formula, space group, case, method, remark, result, measured
Heusler HfNi2Al, Fm-3m, "(110) surface, 6.4 Å film", HSE12s+SOC, -, electron work function 3.9 eV, -
Ba2Ag4Ga3Al, C222, "neutral Ag vacancy (site 1 of 3), 30-atom cell, from the pure elements", DFT (r2SCAN), -, defect formation energy 0.8 eV, -
W2O3I4, C2/m, "2D slab, 2-layer", SCAN+rVV10, -, cleavage energy 0.2 J/m², -
Sc2TiNbGe2, P-4m2, -, PET-OMAD-S (machine-learned potential), -, E_f -0.7 eV per atom, -
RbZn2BO3Br2, R32, "neutral Va_Br defect, 36-atom supercell", r2SCAN0, -, calculated largest spacing between adjacent energy levels near the Fermi level 3.293 eV; calculated energy of the lowest unoccupied state relative to the highest occupied state 2.382 eV; net spin magnetisation per cell 1 μ_B; largest on-site spin moment 0.117 μ_B, undoped RbZn2BO3Br2 (R32): optical gap = 5.79 eV (UV absorption edge)
CsKNa2Te2, P4mm, "neutral Va_K defect, 24-atom supercell", DFT (r2SCAN), -, "avg. 1NN radial relaxation around the defect (+ outward, − inward) 0.004 Å; maximum host-atom displacement 0.197 Å", -
KInSbH, R3m, "(11-20) surface, 11.3 Å thin film", DFT (LDA), -, electron affinity χ 2.9 eV, -
Ga3Al4P6As, Cm, "In_Ga defect (site 1 of 3), substituted fraction x = 1/9", DFT (r2SCAN), -, substitution energy E_sub 0.4 eV, -
MgCd2HgS4, Pm, "neutral Mg-on-Cd antisite (site 1 of 2), 32-atom cell", hybrid DFT (HSE06), -, calculated largest spacing between adjacent energy levels near the Fermi level 2.181 eV; calculated energy of the lowest unoccupied state relative to the highest occupied state 2.181 eV, -
Tl2ZrBr6, R-3, "Hf_Zr defect, substituted fraction x = 1/4", evGW0@r2SCAN, -, calculated largest spacing between adjacent energy levels near the Fermi level 4.587 eV; calculated energy of the lowest unoccupied state relative to the highest occupied state 4.587 eV, -
trirutile-type NiTa2O6, -, "Ge_Ni defect, substituted fraction x = 1/4", PBEsol+DMFT, -, largest local d moment surviving at long times in the paramagnet 1.871 μ_B; instantaneous d-shell moment (maximum over sites) 1.911 μ_B, -
Sb6S4Te5, C2/m, -, DFT (r2SCAN), -, calculated band-gap energy 0.5 eV, -
AgGaO2, Pna2_1, "Zn_Ga defect, substituted fraction x = 1/8", r2SCAN+D3(BJ)-ATM, -, net spin magnetisation per cell 1 μ_B; largest on-site spin moment 0.140 μ_B, -
Ti3Al7, P-1, "Ga_Al defect (site 3 of 4), substituted fraction x = 1/21", DFT (r2SCAN), -, substitution energy E_sub 0.0 eV, -
L12 UAl3, -, "Sn_Al defect, substituted fraction x = 1/24", mBEEF, not the ground state, D(E) averaged from about 0.4 eV below to about 0.4 eV above EF 1.425 states/eV per atom; spin polarization near the Fermi level 59.58 %; largest on-site spin moment 2.119 μ_B, -
Sc8AsP3Sb4, I4/mmm, -, mBEEF, -, D(E) averaged from about 0.4 eV below to about 0.4 eV above EF 0.129 states/eV per atom, -
RhSn4, Ccce, "(010) surface, 11.5 Å thin film", DFT-PBEsol, -, D(E) averaged from about 0.2 eV below to about 0.2 eV above EF 0.526 states/eV per atom, -
CdHgTe2, P3121, -, DFT (r2SCAN), -, calculated largest spacing between adjacent energy levels near the Fermi level 1.199 eV; calculated energy of the lowest unoccupied state relative to the highest occupied state 1.199 eV, -
IrNi2Sb6, P-31m, -, PBEsol+DMFT, -, largest local d moment surviving at long times in the paramagnet 0.027 μ_B; instantaneous d-shell moment (maximum over sites) 0.970 μ_B; mass enhancement factor 1.039, -
Hf4Pd, I4/mmm, "(110) surface, 9.0 Å thin film", DFT (r2SCAN), -, D(E) averaged from about 0.2 eV below to about 0.2 eV above EF 0.898 states/eV per atom, -
YPdAs2, P4/nmm, "(101) surface, 11.1 Å film", DFT (r2SCAN), -, electron work function 4.6 eV, -
Ni6Co5Pt, Pm, -, PET-OMat-S (machine-learned potential), -, B0 189 GPa, -
CaY2As2, P4/mbm, "(100) surface, 7.8 Å thin film", r2SCAN+D3(BJ), -, ionisation energy 3.4 eV, -
HgZnSe2, P3m1, "neutral Hg_i defect, 48-atom cell, chemical potentials of the pure elements", DFT-PBEsol, -, defect formation energy 1.3 eV, -
WAl4, Cm, "Mo_W defect (10-fold site), substituted fraction x = 1/6", r2SCAN+SOC, doubtful: it includes the strain energy of another functional's geometry, substitution energy E_sub -0.6 eV, -
TiVO4, P2_1/m, "(010) surface, 3.7 Å thin film", HISS, -, largest on-site spin moment 0.794 μ_B, -
Mg2Pd3Sb, P-3m1, "(10-10) surface, 3.9 Å thin film", DFT (r2SCAN), -, electron work function 4.0 eV, -
MgTiO3, P-1, "(100) surface, 10.0 Å film", mTASK, -, ionisation energy 5.5 eV, -
Ru5Pt3Al8, Pm-3m, -, hybrid DFT (HSE06), doubtful: it includes the strain energy of another functional's geometry, E_f -1.1 eV per atom, -
TeSe2, C2, "sheet, 5 layers", DFT (LDA), doubtful, electron band mass 0.51 m0, -
Cu3V2O8, P21/c, "Bi substituting for Cu (site 1 of 2), 1 in 6", BLYP, "not the ground state; doubtful: the moment doesn't fit the electron count, so bands are partly filled on this k-mesh", net spin magnetisation per cell 0.978 μ_B; largest on-site spin moment 0.451 μ_B, -
Rb3KAu2Sb2, Pm, -, hybrid DFT (HSE06), -, calculated largest spacing between adjacent energy levels near the Fermi level 1.562 eV; calculated energy of the lowest unoccupied state relative to the highest occupied state 1.562 eV, -